Y2Co2Ga in Immm, orthorhombic by r²SCAN → atomic volume 18.9 A^3/atom
GaSiO3 in P4_32_12, tetragonal by HSE06 with spin-orbit coupling → theoretical band gap 4.40 eV
TaNi2Se2S (10-1) in P2_1/m, monoclinic, NSP calculation by r²SCAN+rVV10 → surface energy γ 0.20 J m-2
SrCu4As2 in R-3m, rhombohedral, species: O2 by r²SCAN → energy liberated on incorporation of O2 6.01 eV per molecule, gravimetric O2 uptake in the first step 1.6 %
CaIrSi2 (001) in Cmcm, orthorhombic by r²SCAN → electron work function 4.04 eV
Y3GaO (130) in Cmcm, orthorhombic by r²SCAN → surface energy γ 1.06 J m-2
FeSi4P4 in P1, triclinic, temperature: 300 by Boltzmann equation in r²SCAN → directionally averaged lattice thermal conductivity κ_L at 300 K from the r2SCAN phonon BTE 44.14 W m-1 K-1, r2SCAN BTE phonon thermal conductivity κ_ph in the direction of poorest heat conduction at 300 K 40.56 W m-1 K-1, κ_L,max/κ_L,min at 300 K (r2SCAN, BTE) 1.20, mean ratio of phonon line width to phonon frequency at 300 K (DFT-BTE, r2SCAN) 0.26 %, wave-like tunneling fraction of the lattice thermal conductivity at 300 K from the Boltzmann transport equation with r2SCAN 0.20 %
LaMg2 in P6_3/mmc, hexagonal by r²SCAN → atomic volume 28.3 A^3/atom; vs observed: LaMg2 (Fd-3m): volume = 28.27 Å³/atom (diffraction)
TbMn2Si2 (105) in I4/mmm, tetragonal by r²SCAN → surface energy γ 1.63 J m-2
Y3N2 in R-3m, rhombohedral by r²SCAN+rVV10 → ΔH_f -1.60 eV atom⁻¹
disodium sulfite (0001) in P-3, trigonal by r²SCAN (remark: may be polar) → surface energy γ 0.80 J m-2
Ir2VSn in I4/mmm, tetragonal by r²SCAN → atomic volume 15.3 A^3/atom
PtGaSn in F-43m, cubic by r²SCAN+rVV10 → net magnetic moment μ 0.00 μB per atom
NiB12S11O54 in P1 by r²SCAN+rVV10 → ρ_calc 2.85 g/cc, energy relative to the most stable decomposition products 68 meV per atom, atomization energy per atom 5.13 eV atom⁻¹
Er3CuAl3Sn2 in P-62m, hexagonal by r²SCAN → atomic volume 21.2 A^3/atom
SrBe2As2 (105) in I4/mmm, tetragonal by r²SCAN+rVV10 → surface energy γ 0.74 J m-2
TaZn2Ga in P4/mmm, tetragonal by r²SCAN → Wulff shape elongation 1, flatness of the minimum-surface-energy crystal shape 1.04, average surface energy γ_avg of the Wulff particle 1.75 J m-2, formation energy of a 5-nanometer particle 0.018 eV atom⁻¹, sphericity of the equilibrium crystal shape 0.94
AgZn2InPo4 in I-4, tetragonal, NSP calculation by HSE → ΔH_f -0.32 eV atom⁻¹
ordered Hg0.5Cd0.5Se0.5S0.5 in Cc, monoclinic by r²SCAN+rVV10 → ρ_calc 6.53 g/cc, energy relative to the most stable decomposition products 41 meV per atom, atomization energy per atom 2.44 eV atom⁻¹
CsScW2O8 in P-3m1, trigonal by HSE → theoretical band gap 5.87 eV
Ca4IrO6 in R-3c, rhombohedral by r²SCAN → ρ_calc 5.32 g/cc, energy relative to the most stable decomposition products 30 meV per atom, atomization energy per atom 5.55 eV atom⁻¹, D(E_F) 0.07 per eV per atom
MnP-type iridium monosilicide in Pnma, orthorhombic, interstitial oxygen (O_i) by r²SCAN → effective volume of one added oxygen atom 10.1 Å^3, M_tot(host cell + one O atom) − M_tot(host cell) 0.00 μ_B
K2GeAs2 in Ibam, orthorhombic by r²SCAN → atomic volume 30.9 A^3/atom; vs observed: volume = 30.58 Å³/atom (diffraction)
NbAu in P4/nmm, (101) surface by r²SCAN → electron work function 4.18 eV
CuAg in P4/nmm, tetragonal by r²SCAN → shear modulus 29 GPa, E-modulus 82 GPa
La2Ag2Zn15 in R-3m, rhombohedral by r²SCAN, with the LDA for the positron → bulk positron lifetime 164 ps
MnCoAl2 in P4/mmm, face: (0 0 1) by r²SCAN → γ_(001) for the most stable termination 1.71 J m-2
α-gallium mononitride, interstitial magnesium (Mg_i) by a hydrogen-like model (on r²SCAN's band mass) (remark: a hydrogen-like estimate) → donor transition level below the conduction band minimum 0.03 eV, depth of the defect's deepest level from the nearer band edge 0.11 eV
HfPtSi (112) in Pnma, orthorhombic by DFT-LDA → electron work function 4.66 eV
AgIn16Ge16Te47 in P1 by r²SCAN+rVV10 → ΔH_f -0.24 eV atom⁻¹
Nb5Re in Cmmm, orthorhombic by r²SCAN → atomic volume 17.3 A^3/atom
Ruddlesden-Popper Sr2MoO4 (001) by GGA-PBEsol → electron work function 1.57 eV